Comparing methods with experiment: volume

### PtHg (P4/mmm)
| source | value | notes |
|---|---|---|
| PBE | 18.07 Å³/atom | calculated |
| PBE0 | 17.55 Å³/atom | calculated |
| r2SCAN | 17.59 Å³/atom | calculated |
| LDA | 16.74 Å³/atom | calculated |
| PBEsol | 17.16 Å³/atom | calculated |
| lab | 16.88 Å³/atom | diffraction |

### Sm3Ru2Ge4 (C2/m)
| source | value | notes |
|---|---|---|
| r2SCAN | 20.6 Å³/atom | calculated |
| lab | 20.09 Å³/atom | diffraction |

### C7H7N5O2S (P-1)
| source | value | notes |
|---|---|---|
| r2SCAN+rVV10 | 10.25 Å³/atom | calculated |
| r2SCAN+D3(BJ) | 10.35 Å³/atom | calculated |
| rVV10 | 10.44 Å³/atom | calculated |
| lab | 10.99 Å³/atom | 296 K, diffraction |

### hexagonal LaBr3 (P63/m)
| source | value | notes |
|---|---|---|
| PBEsol | 30.23 Å³/atom | calculated |
| LDA | 29.05 Å³/atom | calculated |
| r2SCAN | 31.83 Å³/atom | calculated |
| HSE06 | 31.74 Å³/atom | calculated |
| PBE0 | 31.73 Å³/atom | calculated |
| lab | 30.98 Å³/atom | diffraction |